Crystal & Symmetry & Case & Functional & Result & experiment \\
\hline
U3Os3Sb4 & I-43d & no spin & r2SCAN+rVV10 & shear modulus 48.2 GPa; Young's modulus 131 GPa & - \\
indium thorium fluoride (InThF₇) & Pmmm & - & hybrid DFT (HSE06) & calculated band gap 7.34 eV & - \\
FeP2O7 & C2 & - & r2SCAN+U & density 3.28 g/cm³ & - \\
osmium telluride (Os₃Te₈) & R-3 & - & DFT (r2SCAN) & net moment 0.00 μB per atom & - \\
thallium mercury telluride (Tl₄HgTe₃) & I222 & - & r2SCAN+rVV10 & energy of formation -0.29 eV per atom & - \\
potassium bismuth oxide (K₃BiO₄) & P2/c & - & DFT-PBE & density 4.47 g/cm³; energy above competing phases 15 meV/atom; cohesive energy 3.49 eV/atom & - \\
Rb2O2 & Immm & - & hybrid DFT (HSE06) & calculated least direct gap 3.56 eV & - \\
barium titanium oxide (Ba₂TiO₄) & C2/m & - & DFT (r2SCAN) & energy of formation -3.27 eV per atom & Ba2TiO4 (P21/c): formation enthalpy = -2243 kJ/mol \\
calcium zinc phosphide (CaZn₂P₂) & P-3m1 & - & DFT (r2SCAN) & net moment 0.00 μB per atom & - \\
rubidium thallium molybdenum oxide (RbTlMo₂O₈) & P-3 & - & DFT (r2SCAN) & net moment 0.00 μB per atom & - \\
Lu₂YPt₂ intermetallic & P4₂/mnm & - & DFT (r2SCAN) & net moment 0.00 μB per atom & - \\
potassium lanthanum bismuth selenide (K₂LaBiSe₄) & C2 & - & r2SCAN+rVV10 & net moment 0.00 μB per atom & - \\
Al₂SiO₂N₂ & Pm & - & DFT (r2SCAN) & volume 10.9 Å³ per atom & - \\
cesium nickel iodide (Cs₂NiI₄) & I4/mmm & - & r2SCAN+rVV10 & lead of parallel spins over the best other order -209 meV per magnetic atom & - \\
sodium iridium palladium boride (Na₄Ir₅Pd₃B₈) & P2 & - & DFT (r2SCAN) & energy of formation -0.31 eV per atom & - \\
lithium copper selenide (LiCuSe) & F-43m & - & DFT (r2SCAN) & net moment 0.00 μB per atom & - \\